ZrSiO4 [I41/amd] by HSEsol -> cell volume per atom 10.7 Å³/atom [observed: volume = 10.90 Å³/atom (diffraction)]
scheelite zirconium germanate by B3LYP -> calculated min. direct gap 6.10 eV